HgCd3S3Se [P3m1, #156] was studied in Stillinger-Weber (force field), where its c44 equals 31.04 GPa, its Poisson's ratio (Hill) equals 0.258, its aggregate compressional wave velocity VP equals 4.260 km/s, its aggregate shear-wave velocity VS equals 2.434 km/s and its Debye temperature (elastic) equals 273.1 K. Within PBE, Si2CGe [Pmm2, #25] is found to have an a of 3.451 Å, a length of lattice vector b of 3.583 Å, a unit cell dimension c of 5.113 Å, a crystal density of 3.699 g/cc and an average distance from each atom to its closest neighbor of 2.096 Å. Within PBE, FeCoNi [Imm2, #44] (+1% biaxial strain parallel to (001)) is found to have a cell volume per atom of 11.3 Å³ per atom. Mo3Mn3IrPd [Pm, #6] was studied in PBEsol, where its density of electronic states g(E) within roughly 0.2 eV on either side of the Fermi level equals 1.158 states/eV per atom. Within CHGNet 0.3.0 (machine-learned potential), SrBaHf2O6 [P4/mmm, #123] (-0.8% biaxial strain parallel to (110)) is found to have a cell volume per atom of 14.4 Å³ per atom. gamma-Ca2SiO4 [Pnma] (+2.4% biaxial strain in the (010) plane, other dimensions held) was studied in PET-MAD-S 1.6 (machine-learned potential), where its ΔE vs. the undeformed cell equals 10.37 meV per atom and its mean in-plane normal stress in the tension-positive convention equals 4.796 GPa. Within MACE-MPA-0 (machine-learned potential), Ge7C [P3m1, #156] (remark: without LO-TO splitting) is found to have a maximum zone-center phonon frequency (no LO-TO splitting) of 474 cm^-1. Ni9Sn2Sb [I4/mmm, #139] (+1.5% axial strain in the [100] direction) was studied in PBE, where its unit cell dimension c equals 21.45 Å, its crystal density equals 9.396 g/cc, its average distance from each atom to its closest neighbor equals 2.600 Å, its distance from tin to the closest atom in its first coordination shell equals 2.613 Å, its longest Sn–neighbour distance in the first coordination sphere equals 2.704 Å and its strain averaged over the two transverse directions equals -0.548 %. Within PET-OMAD-S (machine-learned potential), SnSi3C2Ge2 [Pm, #6] (+4.5% shear, axes [001] and [010]) is found to have a ΔE vs. the undeformed cell of 2.865 meV per atom and a shear component of the stress tensor of 1.316 GPa. Within SevenNet-0 (machine-learned potential), Hg6SeS2Te3 [P31m, #157] is found to have a Voigt–Reuss–Hill shear modulus of 5.96 GPa, an isotropic Young's modulus in the Voigt–Reuss–Hill (VRH) scheme of 16.96 GPa, a c11 of 44.07 GPa, a c12 of 33.89 GPa, a c13 of 29.65 GPa and a c33 of 52.82 GPa. Within PBE, Nb2S5 [P2/m, #10] (under 4 GPa) is found to have a calculated bandgap energy of 0.00 eV. Ga4PAs2Sb [P3m1, #156] was studied in GFN1-xTB (tight binding), where its c44 equals 21.65 GPa, its Poisson's ratio (Hill) equals 0.322, its Vickers hardness predicted by an empirical model equals 3.594 GPa, its aggregate compressional wave velocity VP equals 4.312 km/s, its aggregate shear-wave velocity VS equals 2.212 km/s and its Debye temperature (elastic) equals 252.9 K. Within PBE, a nanosheet of As2Te3 (under an in-plane biaxial strain of +1.2%) is found to have an electron effective mass m* of 0.10 m_e. W2MoCo [Fm-3m, #225] (-0.8% axial strain in the [111] direction) was studied in PBEsol, where its density of electronic states g(E) within roughly 0.2 eV on either side of the Fermi level equals 0.989 states/eV per atom, its spin polarization near EF equals -20.52 %, its maximum site-projected spin moment equals 1.114 μ_B, its ΔE vs. the undeformed cell equals 1.045 meV per atom and its stress along the uniaxial loading direction (positive for tension) equals -2.875 GPa. Within PET-OMAD-S (machine-learned potential), La2Y2Si3 [P-6m2, #187] is found to have a Voigt–Reuss–Hill shear modulus of 11.28 GPa, an isotropic Young's modulus in the Voigt–Reuss–Hill (VRH) scheme of 31.60 GPa, a c11 of 73.07 GPa, a c12 of 61.57 GPa, a c13 of 34.64 GPa and a c33 of 76.14 GPa. Within GFN1-xTB (tight binding), δ′-Ti2N (+0.75% biaxial strain parallel to (001)) is found to have a ΔE vs. the undeformed cell of 0.961 meV per atom and a mean in-plane normal stress in the tension-positive convention of 1.504 GPa. ordered Hf0.5Zr0.5S2 [C2/m, #12] was studied in PBE+D3(BJ), where its a equals 13.07 Å, its length of lattice vector b equals 3.615 Å, its unit cell dimension c equals 6.263 Å, its crystal density equals 5.088 g/cc, its average distance from each atom to its closest neighbor equals 2.539 Å and its conventional-cell β equals 118.6 degrees. SnZr2CGe2 [P3m1, #156] was studied in optB86b-vdW, where its cell volume per atom equals 21.6 Å³ per atom. Within PBE, Co2AgTi [P-6m2] is found to have a cell volume per atom of 14.0 Å³ per atom. CaCl2-type CaBr2 [Pnnm] (+2.4% biaxial strain in the (100) plane) was studied in vdW-DF-cx, where its cell volume per atom equals 32.9 Å³ per atom. When unstrained CaBr2 (Pnnm) is measured, the volume is 32.74 Å³/atom (diffraction). Within r2SCAN, zinc-blende GaN [F-43m] is found to have a cell volume per atom of 11.4 Å³ per atom. Experimentally, GaN (P63mc) has a volume of 11.52 Å³/atom (diffraction). Co2AlF9 [C2, #5] was studied in PBE+U, where its maximum site-projected spin moment equals 3.250 μ_B. Within SevenNet-l3i5 (machine-learned potential), RuCo5 [P-3m1] (-2.4% biaxial strain in the (0001) plane) is found to have a cell volume per atom of 11.2 Å³ per atom. B6N5P [P-62m] was studied in r2SCAN+rVV10, where its calculated bandgap energy equals 1.49 eV. InAlO3 [R3m] was studied in LDA, where its electron effective mass m* equals 0.28 m_e. CdTaO3 [Pm-3m, #221] was studied in SevenNet-0 (machine-learned potential), where its Voigt–Reuss–Hill shear modulus equals 46.74 GPa, its isotropic Young's modulus in the Voigt–Reuss–Hill (VRH) scheme equals 128.7 GPa, its c11 equals 304.7 GPa, its c12 equals 107.7 GPa, its c44 equals 26.90 GPa and its Poisson's ratio (Hill) equals 0.376. Within PET-OMat-S (machine-learned potential), Ba4MgZnAs4 [I222, #23] (-2.25% biaxial strain parallel to (001)) is found to have a cell volume per atom of 31.1 Å³ per atom. ZrSSe [P3m1, #156] was studied in HSE06, where its calculated direct band gap equals 2.072 eV. BiScO3 [R3c, #161] (-1.5% biaxial strain parallel to (0001)) was studied in mBJ, where its calculated direct band gap equals 4.037 eV. Within PBEsol, SrBi [Cmcm, #63] is found to have an a of 4.804 Å, a length of lattice vector b of 12.56 Å, a unit cell dimension c of 4.744 Å, a crystal density of 6.883 g/cc, an average distance from each atom to its closest neighbor of 3.400 Å and a distance from strontium to the closest atom in its first coordination shell of 3.400 Å. Mn3Fe3Sn2 [P-6m2, #187] was studied in MACE-MPA-0 (machine-learned potential), where its Voigt–Reuss–Hill shear modulus equals 43.75 GPa, its isotropic Young's modulus in the Voigt–Reuss–Hill (VRH) scheme equals 109.4 GPa, its c11 equals 149.6 GPa, its c12 equals 63.59 GPa, its c13 equals 28.99 GPa and its c33 equals 125.4 GPa. Within PBEsol, CsCl-type RuAl is found to have a density of electronic states g(E) within roughly 0.2 eV on either side of the Fermi level of 0.786 states/eV per atom, an average Fermi velocity of 5.623 10⁵ m/s, a Voigt–Reuss–Hill shear modulus of 113.9 GPa, an isotropic Young's modulus in the Voigt–Reuss–Hill (VRH) scheme of 291.2 GPa, a c11 of 335.1 GPa and a c12 of 161.2 GPa. When it is measured, the shear modulus is 106 GPa (polycrystal, experimental column of Table 8) and the Young's modulus is 267 GPa.